η2-AlCu, initial space group C2/m / DFT (LDA) / closest interatomic contact involving copper: 2.349 Å
SnSTe, sheet / DFT (PBEsol) / average nearest-neighbour interatomic distance: 2.710 Å / thickness between the outermost atoms: 3.752 Å / unit cell dimension a: 3.795 Å / unit-cell parameter b: 6.704 Å / avg. 1NN shell distance (Sn site): 2.616 Å
Cs₂MnTe₂ [No. 72] / TASK / computed bandgap: 2.87 eV
GeSi₅ [No. 51], under an applied pressure of 3 GPa / Tersoff (force field) (remark: without LO-TO splitting) / highest Γ-point phonon frequency: 553 cm-1
Co₆Pd [No. 12], (100) biaxial strain, ε = -2% / PET-OMat-S (machine-learned potential) / strain energy per atom: 7.335 meV per atom / average in-plane stress (tensile positive): -5.332 GPa
ordered Sn₀.₅Ge₀.₅Se [No. 31] / rev-vdW-DF2 / unit cell dimension a: 4.033 Å / unit-cell parameter b: 11.28 Å / c lattice constant: 4.452 Å / ρ: 5.727 g/cm^3 / average nearest-neighbour interatomic distance: 2.687 Å / shortest bond length from Ge to its first coordination sphere: 2.585 Å
ordered In₀.₆Ga₀.₄N [No. 8], uniaxial [010] strain of +1.5%, laterally clamped / DFT (LDA) / computed direct gap Eg,dir: 0.270 eV
ZnSiN2 [P-6m2] / DFT (LDA) / E_form: 0.08 eV per atom
Sn2HfRuO6 [C2/m] / MACE-MPA-0 (machine-learned potential) (remark: without LO-TO splitting) / highest Γ-point phonon frequency: 719 cm-1
BaPbHf₂O₆ [No. 123], (001) biaxial strain, ε = -2.4% / DFT (r2SCAN) / CBM effective mass: 0.63 m₀
orthorhombic LaYO3 [Pnma] / DFT (PBE) (remark: doubtful) / hole effective mass mh* harmonically averaged over directions: 1.783 m₀
Sn₂Si₄C₅Ge [No. 156], (0001) biaxial strain, ε = +3% / DFT (PBE) / strain perpendicular to the (0001) plane: -0.957 %
BaTiAg2Sb4 [P4mm] / DFT (PBEsol) / density of states N(E) averaged over approximately EF ± 0.2 eV: 0.557 states/eV per atom
TiSi [No. 65], [010], [001] shear strain component = +3.38% / DFT (PBEsol) / density of states N(E) averaged over approximately EF ± 0.2 eV: 0.543 states/eV per atom / Fermi velocity averaged over the Fermi surface: 4.396 10⁵ m/s / strain energy per atom: 0.264 meV per atom / τ_shear: 0.364 GPa
Pt₃Zn₃Al₂ [No. 160] / RPBE / E_form: -0.48 eV per atom
MnFeNi6 [P4/mmm], +0.8% biaxial strain in the (001) plane / WC / net magnetization: 1.23 μB/atom
Ta2O5 [Cmmm], +3% uniaxial strain along [001] / BLYP / computed direct gap Eg,dir: 2.500 eV; vs measured: unstrained Ta2O5 (Amm2): band gap 4.0 eV (powder, diffuse reflectance)
AlB₃N₄ [No. 44], under an applied pressure of 0.5 GPa / PBE+D3(BJ) / d_max from Al to its first coordination shell: 1.698 Å / ΔV/V0: -1.579 %
wurtzite AlSb, (0001) biaxial strain, ε = +1.2% / HSE06@PBE / computed bandgap: 1.33 eV; vs measured: unstrained AlSb (phase not stated): band gap 1.6 eV (indirect, conduction minimum near X)
ordered Ga₀.₅Al₀.₅P [No. 160], (0001) biaxial strain, ε = -3% / DFT (LDA) / V/N: 19.4 Å3/atom
Cd₂HgS₃ [No. 156], (0001) biaxial strain, ε = +2% / GW (G0W0@PBE) / computed direct gap Eg,dir: 0.668 eV
Ba2ScBiO6 [P4/mmm] / MACE-MPA-0 (machine-learned potential) / V/N: 15.5 Å3/atom
Cd5ZnS3Se3 [P3m1] / HSE06@PBE / computed direct gap Eg,dir: 1.488 eV
InBi [No. 71] / DFT (LDA) / density of states N(E) averaged over approximately EF ± 0.2 eV: 0.448 states/eV per atom / Fermi velocity averaged over the Fermi surface: 11.42 10⁵ m/s